{"formula": "ZrAl4C4", "sg": "P-3m1, no. 164", "case": "-3% [1-100] uniaxial strain", "xc": "BLYP", "density of states within about 0.4 eV of the Fermi energy [states/eV per atom]": 0.116}
{"formula": "TeMo3O12", "sg": "Pm, no. 6", "xc": "rev-vdW-DF2", "remark": "doubtful", "density of states within about 0.4 eV of the Fermi energy [states/eV per atom]": 0.093}
{"formula": "GeCo", "sg": "Pm-3m, no. 221", "case": "moments aligned ferromagnetically", "xc": "GGA-PBEsol", "remark": "doubtful", "density of states within about 0.4 eV of the Fermi energy [states/eV per atom]": 0.645, "spin polarisation near the Fermi level [%]": -26.51}
{"formula": "NbTaCN", "sg": "P-6, no. 174", "xc": "PW91", "density of states within about 0.4 eV of the Fermi energy [states/eV per atom]": 0.368}
{"formula": "NbVC2", "sg": "P-6, no. 174", "case": "constrained to the TaNbC2 lattice", "xc": "GGA-PBE", "density of states within about 0.4 eV of the Fermi energy [states/eV per atom]": 0.678}
{"formula": "Nb4Ta4As3P5", "sg": "Pm, no. 6", "case": "+1.6% [100] uniaxial strain", "xc": "r2SCAN+rVV10", "density of states within about 0.4 eV of the Fermi energy [states/eV per atom]": 0.205}
{"formula": "TaNbMo2Al12", "sg": "Pmmm", "case": "-2.4% uniaxial strain along [100]", "xc": "r²SCAN", "density of states within about 0.4 eV of the Fermi energy [states/eV per atom]": 0.321, "E_strained − E_unstrained [meV per atom]": 4.181, "stress along the uniaxial loading direction (positive for tension) [GPa]": -3.823}
{"formula": "fcc Co", "xc": "r²SCAN", "remark": "doubtful", "density of states within about 0.4 eV of the Fermi energy [states/eV per atom]": 2.125}
{"formula": "WNbS2Se2", "sg": "Pm, no. 6", "xc": "GGA-PBE", "density of states within about 0.4 eV of the Fermi energy [states/eV per atom]": 0.378}
{"formula": "MnCuO2", "sg": "P4/mmm, no. 123", "case": "at 6 GPa", "xc": "GGA-PBEsol", "density of states within about 0.4 eV of the Fermi energy [states/eV per atom]": 0.421, "maximum site-projected spin moment [μB]": 3.694, "measured": "MnCuO2 (triclinic, magnetically ordered, P-1) at ambient pressure: ordered moment = 3.05 μB (powder, for Mn, earlier neutron diffraction)"}
{"formula": "NiPd2B3", "sg": "Cmcm, no. 63", "case": "+1% [010] uniaxial strain", "xc": "GGA-PBEsol", "density of states within about 0.4 eV of the Fermi energy [states/eV per atom]": 0.315, "E_strained − E_unstrained [meV per atom]": 0.580, "stress along the uniaxial loading direction (positive for tension) [GPa]": 2.023}
{"formula": "VWO4", "sg": "Cmmm, no. 65", "case": "-1% [100] uniaxial strain", "xc": "GGA-PBEsol", "density of states within about 0.4 eV of the Fermi energy [states/eV per atom]": 0.545, "maximum site-projected spin moment [μB]": 1.184, "E_strained − E_unstrained [meV per atom]": 1.882, "stress along the uniaxial loading direction (positive for tension) [GPa]": -5.337}